First-principles data

Task: estimate the GFN1-xTB (tight binding) result for InGaN2 [P-4m2] (+2.4% uniaxial strain along [001]).
Answer: average volume per atom 15 Å³ per atom

Task: estimate the PET-MAD-S 1.6 (machine-learned potential) result for K3NaF4 [Pm-3m].
Answer: average volume per atom 18 Å³ per atom

Task: estimate the PBEsol result for O3-NaTiO2.
Answer: average volume per atom 10 Å³ per atom

Q: What does PBEsol give for hcp Mg [P63/mmc] ((0001) in-plane biaxial strain of -1.5%)?
A: The average volume per atom is 22 Å³ per atom.
In the lab, unstrained Mg (P63/mmc) shows a volume of 23.79 Å³/atom (diffraction).

Q: What does PBEsol give for SrGaGeH [P3m1]?
A: The average volume per atom is 19 Å³ per atom.

Task: estimate the r²SCAN result for Cu3TaS4 [I-42m].
Answer: average volume per atom 19 Å³ per atom

Q: What does PET-OMAD-S (machine-learned potential) give for B2 RhAl [Pm-3m]?
A: The average volume per atom is 13 Å³ per atom.

Q: What does r²SCAN give for HfZrCN [P3m1]?
A: The average volume per atom is 12 Å³ per atom.

Task: estimate the SevenNet-l3i5 (machine-learned potential) result for Cu3La2AlO6 [C2/m].
Answer: average volume per atom 15 Å³ per atom

Task: estimate the LDA result for CsTiBr3 [P63/mmc].
Answer: average volume per atom 28 Å³ per atom
Experiment gives it a volume of 32.27 Å³/atom (diffraction).

Task: estimate the PET-OMat-S (machine-learned potential) result for SrZn2Sb2 [P-3m1].
Answer: average volume per atom 28 Å³ per atom
Measurements on it find a volume of 27.06 Å³/atom (diffraction).

Q: What does PET-OMat-S (machine-learned potential) give for AlBN2 [P3m1] (uniaxial strain ε = -0.75% along [1-100])?
A: The average volume per atom is 8 Å³ per atom.

Q: What does r²SCAN give for Li2CN2 [I4/mmm] (uniaxial strain ε = +1% along [001])?
A: The average volume per atom is 12 Å³ per atom.
When unstrained Li2CN2 (I4/mmm) is measured, the volume is 11.78 Å³/atom (diffraction).

Q: What does PBE give for TiSiC2 [R3m]?
A: The average volume per atom is 12 Å³ per atom.

Task: estimate the vdW-DF-cx result for bcc Rb ((111) in-plane biaxial strain of +2.4%).
Answer: average volume per atom 74 Å³ per atom
Experiment gives unstrained Rb (Im-3m) a volume of 88.23 Å³/atom (77 K, diffraction).

Task: estimate the PBEsol result for Nb2Mo [P-3m1].
Answer: average volume per atom 17 Å³ per atom

Q: What does LDA give for rock-salt YS [Fm-3m]?
A: The average volume per atom is 20 Å³ per atom.
Experimentally, it has a volume of 20.65 Å³/atom (diffraction).

Q: What does PBEsol give for CaTl [R-3m]?
A: The average volume per atom is 28 Å³ per atom.
Experimentally, CaTl (Pm-3m) has a volume of 28.47 Å³/atom (diffraction).

Q: What does PBEsol give for SnSi5 [I-4m2] ((001) in-plane biaxial strain of +1.5%)?
A: The average volume per atom is 23 Å³ per atom.

Q: What does non-SCC DFTB (tight binding) give for beta-cristobalite SiO2 [I-42d] ((001) in-plane biaxial strain of -1%)?
A: The average volume per atom is 14 Å³ per atom.
Measurements on unstrained SiO2 (P3121) find a volume of 12.58 Å³/atom (diffraction).

Task: estimate the SevenNet-0 (machine-learned potential) result for beta-brass (CuZn).
Answer: average volume per atom 13 Å³ per atom
As measured, it has a volume of 12.77 Å³/atom (diffraction).

Task: estimate the GFN1-xTB (tight binding) result for white tin (Sn) ((001) in-plane biaxial strain of +2%).
Answer: average volume per atom 23 Å³ per atom
In the lab, unstrained Sn (I41/amd) shows a volume of 27.05 Å³/atom (diffraction).

Q: What does MACE-MPA-0 (machine-learned potential) give for SrHgO2 [R-3m] (-1.5% biaxial strain in the (0001) plane)?
A: The average volume per atom is 21 Å³ per atom.
In experiments on unstrained SrHgO2 (P3221), the volume is 20.14 Å³/atom (diffraction).

Q: What does PET-OMAD-S (machine-learned potential) give for Ga2AlP2Sb [P3m1]?
A: The average volume per atom is 23 Å³ per atom.

Task: estimate the PBE result for GaBNP [P3m1] (+3.6% biaxial strain in the (0001) plane).
Answer: average volume per atom 13 Å³ per atom

Task: estimate the PBEsol result for zinc-blende ZnTe (uniaxial strain ε = +1% along [111]).
Answer: average volume per atom 28 Å³ per atom
In experiments on unstrained ZnTe (F-43m), the volume is 28.22 Å³/atom (diffraction).

Task: estimate the GFN1-xTB (tight binding) result for zinc-blende GaAs [F-43m].
Answer: average volume per atom 24 Å³ per atom
In the lab, it shows a volume of 22.59 Å³/atom (diffraction).

Q: What does MACE-MPA-0 (machine-learned potential) give for rhombohedral Al4C3 ((0001) in-plane biaxial strain of -1%)?
A: The average volume per atom is 11 Å³ per atom.
Experimentally, unstrained Al4C3 (R-3m) has a volume of 11.42 Å³/atom (diffraction).

Q: What does revPBE give for ZnPt [Pm-3m]?
A: The average volume per atom is 15 Å³ per atom.
Experiment gives ZnPt (P4/mmm) a volume of 14.40 Å³/atom (diffraction).

Task: estimate the PBEsol result for HfSiC2 [P3m1] ((0001) in-plane biaxial strain of +0.8%).
Answer: average volume per atom 13 Å³ per atom

Task: estimate the PBEsol result for hexagonal Li3P.
Answer: average volume per atom 14 Å³ per atom
In the lab, it shows a volume of 14.63 Å³/atom (167 K, diffraction).

Q: What does LDA give for galena (PbS) [Fm-3m]?
A: The average volume per atom is 25 Å³ per atom.
Experiment gives it a volume of 25.91 Å³/atom (150 K, diffraction).